Crystal & Symmetry & Case & Theory & Remark & Result & experiment \\
\hline
tetragonal InZn$_{2}$CuSe$_{4}$ & I$\bar{4}$2m, #121 & - & DD-RSH-CAM with spin-orbit coupling & - & theoretical difference between the lowest direct and fundamental band gaps (E$_{dir}$ − E$_{g}$) in DD-RSH-CAM 0.00 eV & - \\
ZrTa2Pd9 & I4/mmm & (118) surface & r2SCAN meta-GGA & - & surface energy 2.05 J m-2 & - \\
cubic Hf$_{3}$YN$_{4}$ & Pm$\bar{3}$m, #221 & - & r²SCAN+rVV10 & - & bulk modulus K 257 GPa & - \\
cubic Sr2Si & Fm-3m & (111) surface, slab: large & the study of adsorption in HSE06 (starting from r²SCAN's structures) & at this coverage & E$_{ad}$ of H using HSE06 0.03 eV & - \\
orthorhombic Cu$_{4}$LaSr & Immm, #71 & - & r2SCAN meta-GGA & - & average vacancy-set energy 1.18 eV & - \\
monoclinic GdKRb$_{2}$I$_{6}$ & C2, #5 & - & an estimate of Ce³⁺'s light (r²SCAN+U ΔSCF and a learned potential's force constants, scaled to measurement) & - & estimated Ce³⁺ 5d→4f emission energy 3.15 eV & - \\
orthorhombic WYN$_{2}$ & Pnma, #62 & - & r2SCAN meta-GGA & - & bulk modulus K 242 GPa & - \\
tetragonal Cu$_{2}$SrGe$_{2}$ (103) surface & I4/mmm, #139 & - & RPBE & - & energy of hydrogen adsorption with the revised Perdew–Burke–Ernzerhof (RPBE) functional 0.02 eV; ΔE_CH$_{3}$* (RPBE) 0.81 eV; ΔE(*H) − ΔE(*CH$_{3}$) (GGA-RPBE) -0.79 eV & - \\
Y11Al20RuO48 & F222 & - & r2SCAN meta-GGA & - & bulk modulus K 185 GPa & - \\
tetragonal InCuSiTe$_{4}$ & I$\bar{4}$, #82 & - & HSE06+D3 & - & volume per atom 28.5 Å³/atom & - \\
orthorhombic Rh$_{3}$Mg & Imm2, #44 & $\mathrm{He_{i}}$ & r2SCAN meta-GGA & - & difference in total cell magnetic moment (with minus without one interstitial He atom) 0.00 μ_B & - \\
trigonal PtRu$_{15}$B$_{24}$ & P3m1, #156 & dilute-limit Pt incorporation & r2SCAN meta-GGA & - & dopant solution energy 0.99 eV; dopant ΔH$_{sol}$ at saturation 1.37 eV; change in supercell volume induced by a single dopant atom 2.6 Å^3; dopant–vacancy binding energy 0.79 eV & - \\
Cs2Zn3S4 & Ibam & (112) surface & r2SCAN meta-GGA & - & surface energy 0.36 J m-2 & - \\
rhombohedral Ta$_{4}$Li$_{2}$O$_{11}$ (10$\bar{1}$1) surface & R$\bar{3}$c, #167 & - & r2SCAN meta-GGA & - & surface energy 1.19 J m-2 & - \\
schiavinatoite (NbBO$_{4}$) & - & - & r2SCAN meta-GGA & - & volumetric mass density 5.23 g/cm3; formation energy with respect to competing phases -53 meV/atom; cohesive energy per atom 6.80 eV/atom & density = 5.27 g/cm³ (zircon type, X-ray density) \\
rhombohedral PtRh & R$\bar{3}$m, #166 & - & r2SCAN meta-GGA & - & r2SCAN-calculated hydrogen adsorption energy ΔE_H -0.702 eV; CO adsorption energy (r2SCAN) -2.26 eV; r²SCAN adsorption energy difference ΔE_H − ΔE_CO 1.56 eV & - \\
tetragonal V$_{16}$NbTi$_{7}$O$_{32}$ & I$\bar{4}$2m, #121 & - & r²SCAN+U & - & volumetric mass density 4.67 g/cm3; formation energy with respect to competing phases 19 meV/atom & - \\
rhombohedral AlIr$_{3}$Pr$_{2}$ (11$\bar{2}$6) surface & R$\bar{3}$m, #166 & - & r2SCAN meta-GGA & - & surface energy 1.57 J m-2 & - \\
In15GaSb16 & Cm & - & r²SCAN+rVV10 & - & E$_{form}$ -0.19 eV/atom & - \\
monoclinic SnAg$_{2}$Te$_{3}$ & Cc, #9 & - & r²SCAN+rVV10 & - & volumetric mass density 6.04 g/cm3; formation energy with respect to competing phases 38 meV/atom; cohesive energy per atom 3.01 eV/atom & - \\
hexagonal Lu$_{2}$Se & P6$_{3}$/mmc, #194 & - & r2SCAN meta-GGA & - & volume per atom 25.6 Å³/atom & - \\
MgS2O7 & P-1 & - & r2SCAN meta-GGA & - & magnetic moment per atom 0.00 μB per atom & - \\
monoclinic AsTeSe & C2/m, #12 & - & rev-vdW-DF2 & - & volume per atom 28.0 Å³/atom & - \\
hexagonal Al$_{4}$GeC$_{4}$ & P6$_{3}$mc, #186 & - & HSE06 hybrid DFT & - & theoretical minimum vertical gap between the valence and conduction bands 2.41 eV; bandgap calculated with spin–orbit coupling (SOC) 1.61 eV & - \\